Calculated properties

Compound  Space group  System  Theory  Result  observed
rhombohedral Bi₂Se₃  -  atomically thin sheet, layer count 2  LDA (VWN)  calculated E_gap 0.41 eV  Bi2Se3 (tetradymite-type, 6 quintuple layers, R-3m): optical gap = 0.5 eV (few layers, film, 6 layers, optical absorption)
tetragonal BaCaHf₂O₆ (barium calcium hafnium oxide)  I4̄2m, #121  -  LDA  cell length a 5.655 Å; lattice constant c 8.234 Å; mass density 7.950 g/cm³; ⟨dNN⟩ 2.162 Å; average distance from Hf to its 6 nearest neighbors 2.059 Å  -
1T-TiS₂  P3̄m1, #164  Tiᵢ (q = 0) defect, cell size N_atoms = 27  PBEsol  density of states N(E) averaged over approximately EF ± 0.4 eV 0.430 states/eV per atom  -
monoclinic GeSi₂N₄  Cc, #9  Si_{Ge} (q = 0) defect, supercell size: 28 atoms, reference: pure elements  PBEsol  ΔEf -2.44 eV  -